DFT results

1. rhombohedral NbZrCN (R3m): DFT-r2SCAN formation enthalpy -1.29 eV/atom
2. zinc-blende InP, (001) in-plane biaxial strain of +2%: DFT-PBE energy relative to the unstrained structure 5.357 meV/atom, average in-plane stress (tensile positive) 1.584 GPa
3. cubic thallium calcium bromide TlCaBr₃ (Pm-3m), constrained to the CsCaBr₃ lattice: HSE06@PBE calculated energy gap 4.30 eV
4. Ge₂SSe₃, sheet: DFT-PBEsol (remark: doubtful) electron work function 5.53 eV
5. tetragonal lead zirconium titanium oxide Pb₂ZrTiO₆ (P4mm), (001) in-plane biaxial strain of +2.4%: DFT-PBE (remark: doubtful) conduction-band effective mass 0.90 mₑ
6. thiospinel Co₂NiS₄, uniaxial [110] strain of -0.8%: DFT-PBE DOS near EF (about ±0.4 eV) 0.531 states/eV per atom
7. orthorhombic tungsten molybdenum telluride WMo₃Te₈ (Pmm2), uniaxial [001] strain of +2%: rev-vdW-DF2 lattice constant a 3.521 angstrom, lattice parameter b 14.01 angstrom, c 6.245 angstrom, density 8.043 g cm⁻³, avg. NN distance rNN 2.733 angstrom, distance from molybdenum to the closest atom in its first coordination shell 2.732 angstrom
8. Ni3Sn2 (Pnma), +2% biaxial strain in the (001) plane: DFT-PBEsol DOS near EF (about ±0.4 eV) 0.559 states/eV per atom, energy relative to the unstrained structure 9.288 meV/atom, average in-plane stress (tensile positive) 4.883 GPa
9. orthorhombic Sn₃Ge₃Si₄ (Imm2), (001) in-plane biaxial strain of -1.5%: MACE-MPA-0 (machine-learned potential) volume per atom 24.9 Å³ per atom
10. cubic intermetallic Nb₆PtAl (Pm-3): DFT-PBE density 9.279 g cm⁻³, avg. NN distance rNN 2.656 angstrom, lattice constant a 5.186 angstrom, average distance from the Nb site to its 14 nearest neighbors 3.014 angstrom
11. YPtBi (F-43m): DFT-PBEsol (remark: without LO-TO splitting) top zone-centre optical mode 164 cm^-1
12. anatase TiO₂: DFT-PBEsol volume per atom 11.3 Å³ per atom [experimental value: volume 11.17 Å³/atom (diffraction)]
13. orthorhombic Nb₄AsP₃ (Pmm2): DFT-PBEsol (remark: doubtful) DOS near EF (about ±0.2 eV) 0.130 states/eV per atom
14. cubic gallium oxide Ga₂O₃ (Ia-3): DFT-PBE volume per atom 10.4 Å³ per atom [experimental value: Ga2O3 (C2/m): volume 10.44 Å³/atom (273 K, diffraction)]
15. monoclinic Pt₇TiSi₅Ge₃ (Pm): LAK (remark: doubtful: it includes the strain energy of another functional's geometry) formation enthalpy -0.50 eV/atom
16. monoclinic strontium cadmium iron oxide Sr₃CdFe₂O₆ (C2/m), +1.6% biaxial strain in (100), no Poisson relaxation: DFT-PBE calculated energy gap 0.00 eV
17. tetragonal Pb₂TeS (P4/mmm), sheared by +3.6% between the [110] and [001] axes: DFT-PBE lowest zone-centre optic mode frequency (negative when imaginary) -94.73 cm^-1
18. tetragonal zinc lanthanum tantalum nitride Zn₂LaTaN₄ (I-4m2): WC (remark: doubtful: it includes the strain energy of another functional's geometry) formation enthalpy -0.77 eV/atom
19. trigonal platinum sulfide PtS₂ (P-3m1), (0001) in-plane biaxial strain of +1%: PBE+D3(BJ) energy relative to the unstrained structure 2.607 meV/atom, average in-plane stress (tensile positive) 2.417 GPa
20. SC16 GaAs: PBEsol+D3(BJ) HV (empirical estimate) 6.834 GPa, polycrystalline longitudinal sound velocity 4.797 km/s, polycrystalline transverse sound velocity 2.783 km/s, Debye temperature derived from elastic moduli 335.7 K [experimental value: GaAs (F-43m): longitudinal speed of sound 5.12 km/s, transverse speed of sound 3.35 km/s (single crystal, 300 K, piezoelectrically active shear mode), Debye temperature 344 K (0 K); GaAs (cubic, F-43m): Knoop hardness 750 kgf/mm² (298 K)]
21. GaAlPSb (R3m): rSCAN calculated minimum direct energy gap 0.667 eV
22. tetragonal SnCd₄S₃Te₂ (I4mm): DFT-PBE DOS near EF (about ±0.2 eV) 0.164 states/eV per atom
23. monoclinic intermetallic Nb₂W₅ (C2/m), uniaxial [100] strain of +2%: DFT-PBEsol DOS near EF (about ±0.2 eV) 0.431 states/eV per atom, energy relative to the unstrained structure 5.907 meV/atom, uniaxial stress (tension positive) 5.641 GPa
24. hexagonal nickel molybdenum silicide Ni₆MoSi₆ (P6/mmm), (0001) in-plane biaxial strain of +2.4%: MACE-MPA-0 (machine-learned potential) volume per atom 12.2 Å³ per atom